DFT results

Task: estimate the r2SCAN result for the BeO8SiTa2(310) surface in I-4m2.
Answer: surface energy 1.4 J/m2

Task: estimate the HSE06 result for BeH3K in P63/mmc.
Answer: computed direct band gap 3.28 eV

Q: What does r2SCAN give for Fe5Si4Ti in R-3m?
A: The bulk elastic modulus is 266 GPa.

Q: What does r2SCAN+D4, without spin-orbit coupling, over all directions give for As8Se3Si6 in P31m?
A: The effective mass of electrons is 0.37 m_0.

Q: What does r2SCAN, at 300 K with vibrations give for B5ThY in P21/c?
A: The r2SCAN volume at 300 K including vibrational effects is 13.10 Å^3/atom.

Task: estimate the r2SCAN+U+rVV10 result for Cu2HfO3 in Pmmn (remark: without LO-TO splitting).
Answer: highest phonon wavenumber at q = 0 (without LO–TO splitting) 703 cm⁻¹

Task: estimate the r2SCAN, quasi-harmonic to first order result for MgO.
Answer: r²SCAN orientation-averaged coefficient of linear thermal expansion at 300 K 10.7 10⁻⁶/K, average linear thermal expansion coefficient from 300 to 1000 K calculated with r2SCAN 13.0 10⁻⁶/K, r2SCAN-calculated mean Grüneisen constant at 300 K 1.58 and isochoric temperature derivative of pressure at 300 K from r2SCAN 5.16 MPa/K
As measured, it has a linear thermal expansion coefficient of 10.5 10⁻⁶/K (300 K, handbook value) and a Grüneisen parameter of 1.54 (NaCl structure, thermodynamic).

Task: estimate the r2SCAN+rVV10 result for Mo4Sb6Te17 in P312.
Answer: computed VBM–CBM gap 0.5 eV

Q: What does HSE06 give for C2Li2Pd in P-3m1?
A: The average volume per atom is 13 Å^3/atom.

Q: What does HSE06 give for Mg3S4V in I4/mmm?
A: The computed direct band gap is 3.06 eV.

Task: estimate the r2SCAN+rVV10 result for NaSc2PS2 in P-3m1.
Answer: shear modulus 48 GPa and E-modulus 117 GPa

Q: What does r2SCAN give for Ga2GeSc in P4/mmm?
A: The average volume per atom is 17 Å^3/atom.

Task: estimate the r2SCAN result for As3Cs3Ga2O12 in Cmc21.
Answer: average volume per atom 19 Å^3/atom

Q: What does r2SCAN+rVV10 give for B2MoS4 in R-3m?
A: The bulk elastic modulus is 59 GPa.

Q: What does r2SCAN give for Nb2O11SrV2 in Cc?
A: The bulk elastic modulus is 59 GPa.

Task: estimate the r2SCAN+rVV10 result for AsSn in Pnnm.
Answer: mass per unit volume 6.25 g/cm3, energy relative to the most stable decomposition products 57 meV/atom, cohesion energy 3.30 eV atom⁻¹ and total DOS at the Fermi energy 0.22 per eV per atom

Q: What does Meep, on r2SCAN with the gap of HSE06 give for Cl2HP5Pt5S5 in Pc?
A: The wire-grid polarisation extinction ratio for 248 nm light is 44.5 dB and the pass-axis transmittance of the wire grid at 248 nm is 42 %.

Q: What does r2SCAN give for GaWN3 in Cc?
A: The total magnetic moment per atom is 0.0 μB per atom.

Task: estimate the r2SCAN result for O4Rb4Sn in I41/acd.
Answer: total magnetic moment per atom 0.0 μB per atom

Q: What does r2SCAN give for Ca4K4Mn8Sb5Sn3 in P4mm?
A: The bulk elastic modulus is 33 GPa.

Task: estimate the r2SCAN+U result for TlMnO2 in P-1.
Answer: bulk elastic modulus 28 GPa

Task: estimate the r2SCAN+rVV10 result for BCuS2 in R3c.
Answer: mass per unit volume 3.31 g/cm3, energy relative to the most stable decomposition products 137 meV/atom and cohesion energy 4.46 eV atom⁻¹

Q: What does Boltzmann equation in the hybrid HSE06 give for N3ScY2 in P-3m1?
A: The HSE06 coherence fraction κC/(κP + κC) at 300 K is 4.00 %, the ratio of largest to smallest principal lattice thermal conductivity at 300 K from the phonon Boltzmann equation at the HSE06 level is 1.06, the HSE06 Boltzmann-transport lattice thermal conductivity κl along the poorest-conducting direction at 300 K is 11.97 W m-1 K-1, the mean phonon Γ/ω (HSE06, 300 K) is 2.0 % and the average κL at 300 K (HSE06, BTE) is 12.48 W m-1 K-1.

Q: What does r2SCAN give for Na2S3Sn in C2/m?
A: The total magnetic moment per atom is 0.0 μB per atom.

Q: What does HSE06 give for Gd2O3 in C2/m?
A: The computed direct band gap is 5.53 eV and the bandgap calculated with spin–orbit coupling (SOC) is 5.40 eV.
In the lab, Gd2O3 (bixbyite, Ia-3) shows a band gap of 5.3 eV.

Q: What does r2SCAN give for YPb3 in Pm-3m?
A: The mass per unit volume is 10.28 g/cm3, the energy relative to the most stable decomposition products is 17 meV/atom, the cohesion energy is 3.51 eV atom⁻¹ and the total DOS at the Fermi energy is 0.66 per eV per atom.

Task: estimate the r2SCAN result for sillimanite (Al2O5Si).
Answer: mass per unit volume 3.25 g/cm3, energy relative to the most stable decomposition products 5 meV/atom and cohesion energy 6.45 eV atom⁻¹
Experimentally, Al2O5Si (Pnma) has a density of 3.2 g/cm³ (sillimanite, approximate).

Task: estimate the PBEsol result for Ag7Ge2Pd2Ru4SiZn2 in P4/mmm.
Answer: shear modulus 61 GPa and E-modulus 162 GPa

Task: estimate the r2SCAN+rVV10 result for the (001) surface of Sc2SnSbTe2 in P-4m2.
Answer: E_vac − EF 5.4 eV

Q: What does r2SCAN give for the pyrochlore O3W(111) surface (remark: perhaps lowered by a distortion)?
A: The surface energy is 0.6 J/m2.

Q: What does HSE06 give for HgMg2Se5Zn2 in I-4m2 (temperature: 300)?
A: The κL,c (300 K, BTE, HSE06) is 1.97 W m-1 K-1.

Task: estimate the r2SCAN result for Mg2N2Zn in P3m1.
Answer: bulk elastic modulus 94 GPa